Calculated properties

* trigonal Ni$_3$CuAl$_2$ (space group P3m1), -1.2% (11$\bar{2}$0) biaxial strain: HSE06 hybrid DFT DOS near E$_F$ (about ±0.2 eV) 0.390 states/eV per atom, strain-induced change in total energy 2.681 meV per atom, direction-averaged in-plane stress σ$_{ip}$ (positive for tension) -3.027 GPa
* cubic Cs$_3$SO$_4$H (space group P$\bar{4}$3m): r2SCAN meta-GGA volume per atom 23.7 A^3/atom
* ZrTiSnS6 (space group R3), +1% biaxial strain in the (0001) plane: HSE12s calculated band gap E$_g$ 1.23 eV
* orthorhombic Sr$_2$HgAsSb (space group Cmc2$_1$), -0.5% (001) biaxial strain: BEEF-vdW volume per atom 32.5 A^3/atom
* DyRuNi (space group Imma): DFT (PBEsol) unit cell dimension a 5.010 Å, cell length b 5.086 Å, c 7.443 Å, mass density 11.29 g/cc, avg. NN distance r$_{NN}$ 2.666 Å, minimum first-shell distance around Ni 2.543 Å
* KTlCdSiS4 (space group I222): DFT (PBEsol) m$_h$* (harmonic average over directions) 1.347 m_e
* hexagonal Ti$_3$Co$_2$Au$_3$ (space group P$\bar{6}$2m), strained +3.38% in shear between [11$\bar{2}$0] and [0001]: DFT-LDA DOS near E$_F$ (about ±0.2 eV) 0.730 states/eV per atom, strain-induced change in total energy 2.866 meV per atom, shear stress τ 1.935 GPa
* tetragonal ZrPt$_5$Co$_2$ (space group I4/mmm), alternating spin-up and spin-down (100) planes: DFT (PBEsol) volume per atom 14.5 A^3/atom
* orthorhombic CrPt$_3$As$_2$ (space group Ibam): PET-OMat-S (machine-learned potential) (remark: not the ground state) volume per atom 16.3 A^3/atom
* 2H-NbSe$_2$, +4.5% uniaxial deformation along [1$\bar{1}$00], cell otherwise fixed: DFT-LDA DOS near E$_F$ (about ±0.2 eV) 1.007 states/eV per atom
* tetragonal BaHgAsF (space group P4/nmm), lattice parameters set to BaCdAsF values: HSE06 hybrid DFT calculated E$_g$^dir 0.280 eV
* orthorhombic MoFeIr$_2$ (space group Pmmm), lattice parameters set to CrFeIr$_2$ values: DFT (PBEsol) DOS near E$_F$ (about ±0.2 eV) 0.757 states/eV per atom, average band velocity magnitude at E$_F$ 4.239 10⁵ m/s, spin polarization ratio near the Fermi energy 11.61 %, G$_{VRH}$ 211.8 GPa, polycrystalline Young's modulus (Hill) 544.2 GPa, maximum local spin moment 2.004 μ_B
* hexagonal LuAuSi (space group P$\bar{6}$m2), uniaxial strain ε = +0.75% along [0001]: r2SCAN meta-GGA volume per atom 19.1 A^3/atom; vs lab value: unstrained LuAuSi (P-6m2): volume = 18.79 Å³/atom (diffraction)
* trigonal Ru$_3$Ir$_2$Co$_7$ (space group P3m1): r2SCAN meta-GGA formation energy 0.10 eV per atom
* GeWSSe3 (space group Pm): rVV10 formation energy -0.29 eV per atom
* cubic YGaBr$_6$ (space group Fm$\bar{3}$m): HSE06 hybrid DFT calculated band gap E$_g$ 1.99 eV
* monoclinic Cu$_3$Si$_2$GeP$_6$ (space group C2): PBEsol+D3 DOS near E$_F$ (about ±0.4 eV) 0.323 states/eV per atom
* monoclinic Mg$_2$AgGaSeO$_3$ (space group Cm): LMBJ calculated E$_g$^dir 2.657 eV
* orthorhombic TiGeSeTe$_3$ (space group Cmc2$_1$): HSE06+D3(BJ) calculated E$_g$^dir 1.042 eV
* orthorhombic MnRu (space group Imma): BEEF-vdW DOS near E$_F$ (about ±0.2 eV) 1.014 states/eV per atom, average band velocity magnitude at E$_F$ 2.944 10⁵ m/s, spin polarization ratio near the Fermi energy 25.96 %, maximum local spin moment 3.211 μ_B
* KCaNb2O6 (space group Cmmm): DFT (PBEsol) formation energy -2.78 eV per atom
* trigonal MnCo$_3$Al$_2$ (space group P$\bar{3}$m1), uniaxial strain ε = +1.5% along [0001]: AM05 DOS near E$_F$ (about ±0.4 eV) 0.659 states/eV per atom, spin polarization ratio near the Fermi energy 52.93 %, maximum local spin moment 2.578 μ_B
* orthorhombic C$_3$H$_5$N$_3$O$_8$ (space group Cmc2$_1$), -1.5% (001) biaxial strain, out-of-plane dimension fixed: HSE06+D3(BJ) calculated E$_g$^dir 5.608 eV
* monoclinic In$_3$BN$_3$P (space group Cm): HSE06 hybrid DFT DOS near E$_F$ (about ±0.2 eV) 0.021 states/eV per atom
* Sc2TeN (space group P4/mmm): HSE06 hybrid DFT formation energy -0.67 eV per atom
* monoclinic C$_5$H$_5$Cl$_3$Zr (space group P2$_1$/m), pressurized to 1.5 GPa: PET-MAD-S 1.6+D3(BJ) (machine-learned potential) (remark: doubtful: it relaxed to a cell whose proportions differ from the given one's by over 8%) volume per atom 13.4 A^3/atom
* monoclinic WNb$_3$S$_7$Te (space group Pm): SevenNet-0 (machine-learned potential) (remark: doubtful: it includes the strain energy of another functional's geometry) formation energy -0.92 eV per atom
* Fe2CoMn3Ni2 (space group R3m), on the lattice of Fe2CoPd3Ni2: r2SCAN meta-GGA magnetization M 2.53 μB per atom
* monoclinic PbHg$_2$ZnSe$_4$ (space group Pm): optB88-vdW volume per atom 30.8 A^3/atom
* Ge3ZnS4 (space group R-3m): r2SCAN meta-GGA formation energy -0.28 eV per atom
* monoclinic Cr$_2$Ta$_2$C$_3$ (space group C2/m): DFT (PBEsol) (remark: without LO-TO splitting) highest-frequency Γ mode without LO–TO splitting 780 cm⁻¹
* Sc4SnPTe2 (space group P2/m): r²SCAN-L (remark: doubtful: it includes the strain energy of another functional's geometry) formation energy -1.20 eV per atom